According to HSE, triclinic Mg2SiGeP3Bi (No. 1) (remark: doubtful: it includes the strain energy of another functional's geometry) has an energy relative to the composition-weighted average of Mg2Si2P3Bi and Mg2Ge2P3Bi in their C2 forms of -0.831 meV/atom.
At the HSEsol level, hexagonal Ru5Ni (No. 187) (at 20 GPa) shows a computed energy gap of 0.00 eV.
At the r²SCAN+SOC level, tetragonal ZrNi2Si2 (No. 139) (+2.4% biaxial strain in the (001) plane) shows a density of states within about 0.2 eV of the Fermi energy of 0.499 states/eV per atom, an energy relative to the unstrained structure of 11.55 meV/atom and a ⟨σ∥⟩ (tension positive) of 5.202 GPa.
According to SCAN+rVV10, cubic GeF3 (No. 225) has a ΔHf of -2.41 eV/atom.
At the PET-OMAD-S (machine-learned potential) level, orthorhombic WHfTaC3 (No. 44) shows a ΔHf of -0.54 eV/atom.
According to r²SCAN, rhombohedral CdGa4Bi4Te (No. 160) has a ΔHf of -0.12 eV/atom.
At the GGA-PBEsol level, orthorhombic Y2InBiO7 (No. 40) shows a ΔHf of -2.32 eV/atom.
According to PET-OMAD-S+D3(BJ) (machine-learned potential), PdS2Cl6 (P-1) (at 4 GPa) (remark: doubtful: it relaxed to a cell whose proportions differ from the given one's by over 8%; without LO-TO splitting) has an ω_max(Γ) of 498 1/cm.
According to r²SCAN, cubic Rb6OTe2 (No. 225) has a unit cell dimension a of 11.09 Å, a D_calc of 3.816 g cm⁻³, an avg. NN distance rNN of 2.920 Å and a ⟨dNN⟩ for Rb of 2.633 Å.
At the MACE-MPA-0 (machine-learned potential) level, tetragonal NbVRu2 (No. 123) shows a lowest q = 0 optical phonon frequency ν_opt (minus sign if imaginary) of 66.60 1/cm.
At the r²SCAN level, zinc-blende CdTe (No. 216) (-1.6% uniaxial strain along [110]) shows a V/N of 35.1 Å3/atom. Measurements on unstrained CdTe (F-43m) find a volume of 34.01 Å³/atom (diffraction).
At the PET-OMat-S (machine-learned potential) level, tetragonal YNbGe (No. 129) (remark: without LO-TO splitting) shows an ω_max(Γ) of 234 1/cm.
According to HSE, tetragonal Fr2ZnF5 (No. 123) (-2% uniaxial strain along [110]) has a computed energy gap of 0.00 eV.
At the GGA-PBEsol level, CoPt2Cu (Pmmm) shows a V/N of 13.1 Å3/atom.
At the PET-OMat-S+D3(BJ) (machine-learned potential) level, orthorhombic AgHSe (No. 39) shows a bulk modulus of 18 GPa.
At the Stillinger-Weber (force field) level, Cd4HgS5 (R3m) (at 8 GPa) shows a V/N of 22.3 Å3/atom.
According to r²SCAN, orthorhombic In3AlAs2Sb2 (No. 35) has a ΔHf of -0.32 eV/atom.
At the DFT-LDA level, rhombohedral Cs3Ag3As2 (No. 166) shows a ΔHf of -0.36 eV/atom.
At the GGA-PBEsol level, monoclinic CsRbLi2SnSe4 (No. 3) shows a total (electronic + ionic) dielectric constant of 10.2.
At the r²SCAN+D3(BJ) level, orthorhombic ZrSe2 (No. 36) shows a unit cell dimension a of 3.793 Å, a b-axis lattice constant of 6.556 Å, a unit-cell edge length c of 12.50 Å, a D_calc of 5.323 g cm⁻³, an avg. NN distance rNN of 2.688 Å and a mean Se–neighbor distance (3 nearest neighbors) of 2.690 Å. In experiments on ZrSe2 (P-3m1), the density is 5.47 g/cm³.
According to DFT-LDA, AgZnAlSe3 (Cm) has a ΔHf of -0.60 eV/atom.
According to SevenNet-l3i5 (machine-learned potential), monoclinic Sr2AgAuO4 (No. 12) has a ΔHf of -1.48 eV/atom.
According to r²SCAN, chalcopyrite CdSnAs2 (I-42d) (+0.8% biaxial strain in the (110) plane) has a lowest q = 0 optical phonon frequency ν_opt (minus sign if imaginary) of 45.52 1/cm.
At the LAK level, tetragonal Ga2AlN3 (No. 119) (-0.8% uniaxial strain along [110]) shows a V/N of 11.3 Å3/atom.
According to GGA-PBEsol, hexagonal ZnSe has a V/N of 22.4 Å3/atom. When ZnSe (P63mc) is measured, the volume is 22.39 Å³/atom (diffraction).
According to OFR2, monoclinic CaMgSi2Ge (No. 6) has a computed energy gap of 0.00 eV.
At the GGA-PBEsol level, rhombohedral ZnSc4P4S (No. 160) shows a ΔHf of -0.89 eV/atom.
At the DFT-LDA level, rhombohedral perovskite KNbO3 (+1% biaxial strain in the (10-10) plane) shows an energy relative to the unstrained structure of 1.721 meV/atom and a ⟨σ∥⟩ (tension positive) of 2.218 GPa.
According to HSE, tetragonal LaMn2GeSi (No. 107) has a density of states within about 0.2 eV of the Fermi energy of 0.244 states/eV per atom, a spin polarization ratio near the Fermi energy of -33.55 % and a largest atomic spin magnetic moment of 4.135 μB.
At the DFT-LDA level, Zn2AsN3 (Cmc21) shows a hole conductivity effective mass (directional harmonic mean) of 0.910 m_e.
At the PBEsol+D3(BJ)-ATM+SOC level, trigonal IrSF (No. 156) shows a ΔHf of -0.80 eV/atom.
At the WC level, chalcopyrite CuBSe2 shows a ΔHf of -0.11 eV/atom.